Calculated properties

Cs3 Na1 Se2 (#63)
functional: HSE06
calculated energy band gap: 2.50 eV

As2 Li2 Si1 (#115)
functional: r²SCAN
calculated energy band gap: 0.18 eV

C4 O4 Pb1 (#140)
functional: r2SCAN+rVV10
calculated energy band gap: 2.48 eV

KWB3O8 (P1)
functional: HSE06
calculated energy band gap: 5.97 eV

Y2ZrMoO8 (P4/nbm)
functional: HSE06
calculated energy band gap: 3.54 eV

Bi3 Cl1 O2 S2 (#107)
functional: evGW0
calculated energy band gap: 1.15 eV

Sc2RhO2 (I4/mmm)
functional: r2SCAN+rVV10
calculated energy band gap: 0.00 eV

Al1 Ca1 Sn1 (#187)
functional: r²SCAN
calculated energy band gap: 0.00 eV

BaAg2Au2Sb2 (R-3m)
functional: r2SCAN+rVV10
calculated energy band gap: 0.00 eV

BaAuSi3 (I4mm)
functional: r²SCAN
calculated energy band gap: 0.00 eV

Pt3CdIn5 (P3m1)
functional: r²SCAN
calculated energy band gap: 0.00 eV

Mg2 Sn2 Th1 (#164)
functional: HSE06
calculated energy band gap: 0.00 eV

antifluorite K2Se
functional: HSE06
calculated energy band gap: 3.01 eV

Sb1 Te3 Tl3 (#1)
functional: HSE06
calculated energy band gap: 0.81 eV

Cl11 Ge4 Li3 (#2)
functional: HSE06
calculated energy band gap: 3.55 eV

Cl6 Nb1 Tl1 (#148)
functional: HSE06
calculated energy band gap: 3.11 eV

NaNbMoO6 (R3)
functional: HSE06
calculated energy band gap: 3.63 eV

SrBi2Po4 (R-3m)
functional: HSE06
calculated energy band gap: 0.42 eV

B7 H8 Li2 N5 (#1)
functional: HSE06
calculated energy band gap: 5.89 eV

Br3 Ir1 (#12)
functional: HSE06
calculated energy band gap: 2.76 eV

B1 Sn3 V2 Zr3 (#193)
functional: r²SCAN
calculated energy band gap: 0.00 eV

At6 Cs2 Pt1 (#139)
functional: HSE06
calculated energy band gap: 0.21 eV

Ba2YPaO6 (R-3)
functional: r²SCAN
calculated energy band gap: 3.89 eV

Cl3 Lu1 (#12)
functional: HSE06
calculated energy band gap: 6.18 eV

CsBH4 (P4/nmm)
functional: HSE06
calculated energy band gap: 7.32 eV

SrRh3B2 (P6/mmm)
functional: PBEsol
calculated energy band gap: 0.00 eV

wurtzite AlSb (P63mc)
functional: HSE06
calculated energy band gap: 1.64 eV
experiment: AlSb (phase not stated): band gap 1.6 eV (indirect, approximate absorption edge, optical absorption)

Mg1 O5 Se2 (#60)
functional: HSE06
calculated energy band gap: 4.38 eV

cobaltite (CoAsS)
functional: HSE06
calculated energy band gap: 1.77 eV
experiment: band gap 0.75 eV (cobaltite, 298 K)

Na2TlAlTe4 (I-42m)
functional: r2SCAN+rVV10
calculated energy band gap: 0.53 eV

rhombohedral ZnIn2S4
functional: HSE06
calculated energy band gap: 1.02 eV
experiment: band gap 2.99 eV (single crystal, 91 K, optical absorption)

delta-AlO(OH) (#31)
functional: r2SCAN+rVV10
calculated energy band gap: 6.90 eV